Computed values

Crystal & Space group & Case & Theory & Remark & Result & lab value \\
\hline
VWCuPt & Pmmm & - & BEEF-vdW & - & volume 14.3 Å³ per atom & - \\
Li$_{2}$CdSnS$_{4}$ & I$\bar{4}$2m, #121 & +3% biaxial strain in the (001) plane, other dimensions held & DFT-HSE06 & - & computed smallest direct gap 2.766 eV & unstrained Li2CdSnS4 (orthorhombic, Pmn21): band gap 3.26 eV \\
PdPt$_{7}$Si$_{4}$ & I$\bar{4}$2m, #121 & - & PET-OMat-S (machine-learned potential) & without LO-TO splitting & highest zone-center phonon frequency 411 cm⁻¹ & - \\
EuRhGa & P4/nmm, #129 & - & DFT-r2SCAN & - & transverse speed of sound in a polycrystal 1.911 km/s; elastic Debye temperature 225.9 K & - \\
InGa$_{2}$AlSb$_{4}$ & P$\bar{4}$2m, #111 & - & DFT-HSE06 & - & computed smallest direct gap 0.818 eV & - \\
Sc$_{2}$S & P$\bar{3}$m1, #164 & +3.6% uniaxial strain along [1-100] & DFT-HSE06 & - & lowest optical phonon at the zone centre (negative if imaginary) 178.6 cm⁻¹ & - \\
Ga$_{3}$AlAs$_{4}$ & Amm2, #38 & - & DFT-r2SCAN & - & highest zone-centre vibration of the computed cell 368.1 cm⁻¹ & - \\
Cs$_{2}$CdO$_{2}$ & I4/mmm, #139 & on the lattice of Rb2CdO2 & DFT-r2SCAN & - & mean distance to the nearest neighbour 2.314 Å; mean distance from the Cs site to its 5 nearest neighbours 2.930 Å & - \\
SrCaPtZn & F$\bar{4}$3m, #216 & - & SG4 & - & volume 23.5 Å³ per atom & - \\
YTiPdCu & F$\bar{4}$3m, #216 & - & SevenNet-0 (machine-learned potential) & - & formation energy -0.33 eV per atom & - \\
Mg$_{3}$Zn$_{2}$Cu & Cmmm, #65 & - & DFT-PBEsol & - & formation energy -0.06 eV per atom & - \\
LaAlSeS & Pm, #6 & - & DFT-HSE06 & - & computed band gap 1.24 eV & - \\
VWPd$_{2}$ & Cmmm, #65 & - & rMS-RPBEl & - & volume 14.5 Å³ per atom & - \\
Hf$_{3}$TaPd$_{2}$Sb$_{6}$ & Fmm2, #42 & - & PET-MAD-S 1.6 (machine-learned potential) & - & formation energy -0.43 eV per atom & - \\
PbB$_{2}$SeS$_{3}$ & C2, #5 & - & DFT-r2SCAN & - & mean electron effective mass 0.84 electron masses & - \\
Cu2ScLaO4 & P-3m1, trigonal & - & SevenNet-l3i5+D3(BJ) (machine-learned potential) & - & bulk modulus 107 GPa & - \\
GaB3As3Sb & P3m1 & - & DFT-r2SCAN & - & lattice constant a 3.601 Å; lattice constant c 12.06 Å; density 5.501 g/cm³; mean distance to the nearest neighbour 2.155 Å & - \\
AlFeB2O6 & R-3 & - & PBEsol+SOC & not the ground state; doubtful & hole mass (harmonic mean over directions) 2.586 m_e & - \\
InGaS$_{2}$ & P2$_{1}$/m, #11 & - & PET-OMAD-S (machine-learned potential) & - & volume 26.7 Å³ per atom & - \\
Cd$_{6}$SeS$_{3}$Te$_{2}$ & C2, #5 & +1.2% shear strain between [100] and [010] & CAM-B3LYP & - & computed band gap 4.08 eV & - \\
NbRh$_{2}$Al$_{3}$ & P4/mmm, #123 & - & SCAN & doubtful: it includes the strain energy of another functional's geometry & formation energy -1.01 eV per atom & - \\
Zn$_{3}$Y & Pm$\bar{3}$m, #221 & - & DFT-r2SCAN & - & lowest optical phonon at the zone centre (negative if imaginary) 51.37 cm⁻¹ & - \\
Ti$_{3}$Pd$_{5}$ & P4/mmm, #123 & -1.6% biaxial strain in the (110) plane & MEAM (force field) & - & lowest optical phonon at the zone centre (negative if imaginary) 78.56 cm⁻¹ & - \\
Sr$_{5}$CaAg$_{4}$Hg$_{2}$ & C2/m, #12 & on the lattice of Sr5CaAg4Zn2 & DFT-PBEsol & - & lowest optical phonon at the zone centre (negative if imaginary) 28.57 cm⁻¹ & - \\
2H-ScCuO2 & P63/mmc & - & MS0 & - & volume 13.0 Å³ per atom & volume 12.79 Å³/atom (300 K, diffraction) \\
WNi$_{3}$ & P6$_{3}$/mmc, #194 & - & r2SCAN+rVV10 & - & volume 11.5 Å³ per atom & - \\
Al3GaSb4 & P-43m & - & r2SCAN+rVV10 & - & energy of mixing from GaSb and AlSb in the F-43m structure 3.276 meV/atom & - \\
1T-PtS$_{2}$ & P$\bar{3}$m1, #164 & +1.12% shear strain between [1-100] and [0001] & rev-vdW-DF2 & - & computed smallest direct gap 0.702 eV & - \\
CoCu$_{2}$Al & Pmmm, #47 & - & SevenNet-l3i5 (machine-learned potential) & - & shear modulus (Hill average) 47.94 GPa; Young's modulus (Hill average) 130.4 GPa; Poisson's ratio (Hill average) 0.360; longitudinal speed of sound in a polycrystal 5.431 km/s; transverse speed of sound in a polycrystal 2.541 km/s; elastic Debye temperature 372.9 K & - \\
BiAlF$_{6}$ & R$\bar{3}$, #148 & at 16 GPa & DFT-PBEsol & without LO-TO splitting & highest zone-center phonon frequency 643 cm⁻¹ & - \\
Si$_{3}$GeSn$_{2}$ & P3m1, #156 & - & MACE-MPA-0 (machine-learned potential) & - & volume 25.6 Å³ per atom & - \\
NbS2 & R-3m & -1% biaxial strain in the (0001) plane & TASK & - & computed band gap 0.00 eV & unstrained NbS2 (2H, P63/mmc): band gap 0 eV (a metal, no gap) \\